[DFT (PBEsol)] double perovskite Ba₂ZnWO₆: enthalpy of formation = -2.54 eV atom⁻¹
[PBE+U] spinel ZnFe₂O₄: cell volume per atom = 11.2 Å3/atom [experiment: volume = 10.74 Å³/atom (diffraction)]
[r²SCAN+rVV10] FeOCl (Pmmn, #59): enthalpy of formation = -1.47 eV atom⁻¹ [experiment: formation enthalpy = -408.4 kJ/mol (rhombic, 298 K)]
[r²SCAN with its own U and V] Ag₂PdO₂ (Immm, #71), with r2SCAN cell and atomic positions: calculated band gap = 0.06 eV
[G0W0 from r²SCAN] ilmenite-type CoTiO₃, using the r2SCAN+U-optimized structure: calculated direct gap Eg^dir = 2.52 eV
[r2SCAN meta-GGA] C54 TiSi₂: enthalpy of formation = -0.52 eV atom⁻¹ [experiment: formation enthalpy = -42.9 kcal/mol (298 K)]
[r²SCANh] Rb2CuCl4 (Cmce): cell volume per atom = 28.6 Å3/atom [experiment: volume = 28.70 Å³/atom (diffraction)]
[B3LYP] rock-salt PbTe: isotropic modulus of rigidity = 23.4 GPa, isotropic Young's modulus = 57.7 GPa, isotropic Poisson's ratio = 0.234, second-order elastic constant C11 = 91.7 GPa, second-order elastic constant C12 = 8.3 GPa, second-order elastic constant C13 = 8.3 GPa [experiment: shear modulus = 21.1 GPa (300 K, from measured sound speeds, ultrasonic pulse-echo), Young's modulus = 56 GPa (cubic, polycrystal, 293 K, isotropic average from single-crystal data), Poisson's ratio = 0.28 (300 K, ultrasonic pulse-echo), C11 = 107.95 GPa (altaite, 298 K), C12 = 7.7 GPa (altaite, 298 K)]
[PBE+D3] NaCl-type SrO: cell volume per atom = 17.1 Å3/atom [experiment: volume = 17.18 Å³/atom (diffraction)]
[HSE06 hybrid DFT] Ta4AlC3 (P63/mmc): enthalpy of formation = -0.62 eV atom⁻¹
[BLYP] HgSb4S8 (C2/c) (remark: it relaxed far from the starting structure): cell length a = 25.294 Å, b = 4.733 Å, cell parameter along the c axis = 31.362 Å, crystallographic angle β = 103.09 degrees
[r²SCAN+D4] half-Heusler ZrCoSb (F-43m): cell length a = 6.051 Å [experiment: a = 6.068 Å (half-Heusler)]